Calculated properties

Calculations on the neutral v_C defect in V3CAs (Cmcm) with DFT (r2SCAN) yield a M_tot(with vacancy) − M_tot(pristine) of 0.16 μB.

Calculations on LaPd2Al2 (P4/nmm) with DFT (r2SCAN) yield a net magnetization of 0.0 μB/atom.

With DFT (r2SCAN), we obtain for the (010) surface of Hf2Ti3Ga4 (P21/c) a workfunction of 3.9 eV.

Calculations on the calcium zirconium oxide CaZr4O9 (C2/m) with DFT (r2SCAN) yield an E_f of -3.6 eV/atom.

Calculations on Ba2SiS4 (Pnma) with hybrid DFT (HSE06) yield a calculated E_g (direct) of 4.09 eV.

With r²SCAN+rVV10, we obtain for orthorhombic PdS2 an average volume per atom of 19 Å3/atom. Measurements on PdS2 (Pbca) find a volume of 18.99 Å³/atom (diffraction).

Calculations on the manganese chromium telluride MnCr2Te4 (C2/m) with r²SCAN+rVV10 yield a calculated E_gap of 0.0 eV.

With r²SCAN+D4, we obtain for the bismuth telluride Bi10Te3 (R-3m) a rigidity modulus of 17 GPa and an E of 43 GPa.

Calculations on the H_i defect in silver hafnium telluride Ag2HfTe3 (C2/m) with the study of a defect in HSE06 (with r²SCAN+rVV10's lattice and size correction) yield a HSE06 donor charge transition level below the conduction band minimum of 0.63 eV, a HSE06 defect acceptor level above the VBM of 0.45 eV and a depth of the deepest CTL from the closest band edge (HSE06 hybrid functional) of 0.45 eV.

With r²SCAN+rVV10, we obtain for GaSb2Te (P4/mmm) a net magnetization of 0.0 μB/atom.

With DFT (r2SCAN), we obtain for the yttrium indium germanide Y2InGe2 (P4/mbm) a rigidity modulus of 36 GPa and an E of 92 GPa.

Calculations on a Ca5Al2Si3O14(31-1) slab (C2/c) with DFT (r2SCAN) yield a γ_surf of 1.3 J/m².

Calculations on the calcium copper hafnium sulfide Ca2Cu2HfS5 (C2/m) with DFT (r2SCAN) yield an effective electron mass m_n* in the direction of lowest mass of 0.27 m₀, an effective electron mass m_n* in the direction of largest mass of 3.08 m₀, a vertical energy gap from the conduction band edge to the next band up of 1.76 eV, a minimum energy separation to the next conduction band for states near the CBM of 1.66 eV, an energy separation between the CBM and the opposite-spin conduction band edge of 0.00 eV and a smallest principal effective mass of holes of 0.45 m₀.

With DFT (LDA), we obtain for the (001) face of zirconium niobium carbide ZrNb5C4 (C2/m) a workfunction of 3.5 eV.

Calculations on La2GeS (R-3m) with r²SCAN+rVV10 yield an average volume per atom of 28 Å3/atom.

Calculations on Hg8Cd3AuTe8S4 (Cm) with r²SCAN+rVV10 yield a volumetric mass density of 7.40 g/cm^3, a formation energy ΔE_cp relative to the most competing phases of 83 meV/atom, an E_coh of 2.15 eV/atom and a DOS at E_F of 0.25 per eV per atom.

With DFT (r2SCAN), we obtain for a cubic Laves phase TmIr2(331) slab a γ_surf of 2.2 J/m².

With DFT (r2SCAN), we obtain for C15 HfFe2 an average volume per atom of 14 Å3/atom.

Calculations on an intermetallic Th2Pt2Au(201) slab (P4/mbm) with BEEF-vdW, on RPBE's structures yield an adsorption energy ΔE_H calculated with the BEEF-vdW functional of -0.36 eV, a BEEF-vdW-computed energy of adsorption for CO of -0.97 eV and a ΔΔE_ads(H − CO) from DFT with BEEF-vdW of 0.61 eV.

With r²SCAN+rVV10, we obtain for the (001) face of barium bismuth sulfide Ba4BiS2 (Cmcm) a workfunction of 2.6 eV.

Calculations on a Ga2AsS(110) slab (P4/mmm) with DFT (r2SCAN) yield a γ_surf of 0.3 J/m².

With an optimally tuned hybrid (PBE-based, with a spin-orbit correction), we obtain for PbTa2O6 (Pnma) a calculated band gap indirectness (E_dir − E_g) from the optimally tuned hybrid of 0.08 eV.

Calculations on YGeTe3 (P21/m) with r²SCAN+rVV10 yield a volumetric mass density of 5.64 g/cm^3, a formation energy ΔE_cp relative to the most competing phases of 124 meV/atom, an E_coh of 3.94 eV/atom and a DOS at E_F of 0.42 per eV per atom.

Calculations on ScInTe3 (R3m) with DFT (r2SCAN) yield a B_0 of 23 GPa.